When Ga2Al4Sb3As3 (No. 115) is calculated with r²SCAN+rVV10, the mean atomic volume is 26 A^3/atom.

When Li3GeTeSe2 (No. 14) is calculated with r²SCAN+rVV10, the mean atomic volume is 22 A^3/atom.

When Cs12As4Se11 (No. 1) is calculated with HSE06+D3, the mean atomic volume is 39 A^3/atom.

We ran r²SCAN+D4 on AgHf2Te2 (No. 139) and found that its mean atomic volume is 24 A^3/atom.

When Mg2PI (P-3m1) is calculated with HSE06, the mean atomic volume is 26 A^3/atom.

We ran r²SCAN+rVV10 on B2AsP (No. 156) and found that its mean atomic volume is 13 A^3/atom.

When LiP3H2 (Pna21) is calculated with r²SCAN, the mean atomic volume is 17 A^3/atom.

When Ti4Sn11WO32 (No. 42) is calculated with r²SCANh, the mean atomic volume is 12 A^3/atom.

We ran r²SCAN+rVV10 on CsPa3O2N4 (No. 12) and found that its mean atomic volume is 18 A^3/atom.

We ran r²SCAN on Nb2Co12P7 (No. 174) and found that its mean atomic volume is 11 A^3/atom.

When Ba2Cu3O6 (No. 90) is calculated with r²SCAN, the mean atomic volume is 15 A^3/atom.

We ran r²SCANh on TiCuZn7Al7P8S8 (R3m) and found that its mean atomic volume is 20 A^3/atom.

We ran r²SCAN on Y8Rh3Pd21 (P4/mmm) and found that its mean atomic volume is 17 A^3/atom.

In experiments on Ba2In2O5 (Ima2), the volume is 16.97 Å³/atom (diffraction). When Ba2In2O5 (No. 98) is calculated with r²SCAN, the mean atomic volume is 17 A^3/atom.

When GaSeBr (No. 156) is calculated with r²SCAN+D4, the mean atomic volume is 28 A^3/atom.

When wurtz-stannite Ag2CdGeS4 is calculated with r²SCANh, the mean atomic volume is 23 A^3/atom.